DFT results

Formula & Space group & experiment & Method & Calculated E$_{gap}$ [eV] \\
\hline
orthorhombic PbO & Aem2, No. 39 & PbO (tetragonal alpha-PbO, P4/nmm): band gap 1.9 eV (optical measurement) & r²SCAN+rVV10 & 2.27 \\
Rb3BiSe3 & P213 & - & HSE06 hybrid DFT & 2.89 \\